hexagonal Laves phase ScFe2, point defect Cu_{Fe} (site 1 of 2), 4.17% Cu-doped by DFT-PBEsol -> unit-cell edge length a 4.818 Å, length of lattice vector c 7.963 Å, mean dopant–neighbour distance over the 6 closest atoms 2.476 Å, atomic volume change ΔΩ/Ω0 0.272 %
(11-20) TaWMoP3 surface [No. 156], film thickness 8.1 Å by DFT-PBEsol -> electronic DOS in a window of about ±0.2 eV centered on the Fermi energy 0.749 states/eV per atom
BiSb5Te6 [No. 156] by PBE+D3(BJ) -> unit-cell edge length a 4.316 Å, length of lattice vector c 23.35 Å
AlP [No. 44], point defect Ge_{P}, (110)-oriented, in-plane biaxial strain of +0.8%, 1 of 16 sites doped by PET-OMat-S (machine-learned potential) -> substitution energy 2.22 eV
NbWSe4 [No. 12] by PBE+D3(BJ) -> unit-cell edge length a 25.82 Å, lattice constant b 3.349 Å, length of lattice vector c 5.798 Å, theoretical density 8.056 g/cc, mean nearest-neighbour (NN) spacing 2.545 Å, angle between the a and c axes of the conventional cell 102.9 degrees
Hf2ZrS2Se4 [No. 8], atomically thin sheet, 2L by DFT (LDA) -> ionization potential 5.78 eV
(110) BeFeNi2 surface [No. 123], film thickness 7.2 Å by DFT-PBEsol (remark: doubtful: it includes the strain energy of another functional's geometry) -> surface energy 2.72 J/m²
Cd2Hg3Se2Te3 [Imm2], (100) surface, 4.5 Å film by DFT-PBE -> ionization potential 5.09 eV
orthorhombic tridymite (SiO2) [No. 20], (110) surface, film thickness 4.4 Å by GLLB-SC -> calculated lowest direct bandgap 9.955 eV; vs experiment: bulk SiO2 (P42/mnm): optical gap 8.75 eV (single crystal, 290 K, optical absorption threshold)
MnBi2Te4 [No. 166], atomically thin sheet, 1-layer-thick film by DFT (LDA) -> ionization potential 4.84 eV
Zr4CoAu [I422] by DFT-PBE -> unit-cell edge length a 6.668 Å, length of lattice vector c 5.343 Å, theoretical density 8.678 g/cc, mean nearest-neighbour (NN) spacing 2.784 Å, minimum nearest-neighbour distance 2.671 Å
(100) VSnO4 surface [No. 65], film thickness 6.5 Å by DFT-PBEsol -> ionization potential 6.56 eV
InTe [No. 194], atomically thin sheet, 3L by DFT-HSE06 -> ionization potential 5.31 eV
Y2Hf2Zr3Ti [Fmm2] by AM05 -> electronic DOS in a window of about ±0.4 eV centered on the Fermi energy 1.113 states/eV per atom, enthalpy of mixing ΔH_mix from the Pmm2 end members YHfZr2 and YHfTi2 8.628 meV atom⁻¹
orthorhombic InS [Pnnm], (001) surface, 5.9 Å film by DFT (LDA) -> calculated bandgap 0.72 eV; vs experiment: bulk InS (orthorhombic, Pnnm): band gap 1.9 eV
ZnIn2S4 [No. 141], point defect Cu_{Zn}, 1/4 substitution by DFT-PBEsol -> substitution energy 1.52 eV